Calculated properties

crystal & space group & system & functional & result & lab value \\
\hline
Co2SiO4 & Fd-3m & - & PBE & volume 9.7 Å³/atom & Co2SiO4 (Pnma): volume = 10.57 Å³/atom (diffraction) \\
NbMoPt₂ & Pm, No. 6 & biaxial ε∥ = +1%, (001) plane & PBEsol & density of states within about 0.2 eV of the Fermi level 0.872 states/eV per atom; energy relative to the unstrained cell 3.722 meV/atom; mean in-plane stress, positive in tension 4.126 GPa & - \\
InGa₅Sc₂N₈ & P4̄2m, No. 111 & uniaxial strain ε = +2% along [001] & PBEsol & theoretical band gap 1.97 eV & - \\
CsCl-type YZn & - & - & rSCAN & density of states within about 0.2 eV of the Fermi level 0.917 states/eV per atom; mean Fermi velocity 3.790 10⁵ m/s & - \\
Co₃NiSb₃As₅ & Pm, No. 6 & - & PET-OMat-S (machine-learned potential) & bulk modulus 108 GPa & - \\
calcite-type scandium orthoborate & R3̄c, No. 167 & under 6 GPa pressure & PET-OMat-S (machine-learned potential) & volume 9.9 Å³/atom & ScBO3 (R-3c) at ambient pressure: volume = 9.93 Å³/atom (diffraction) \\
Ru₂CuNi & Pmmm, No. 47 & biaxial ε∥ = +3%, (001) plane & PBEsol & volume 12.5 Å³/atom & - \\
WAsBr & - & two-dimensional crystal, under an in-plane biaxial strain of +1% & rev-vdW-DF2 & theoretical smallest direct gap 0.849 eV & - \\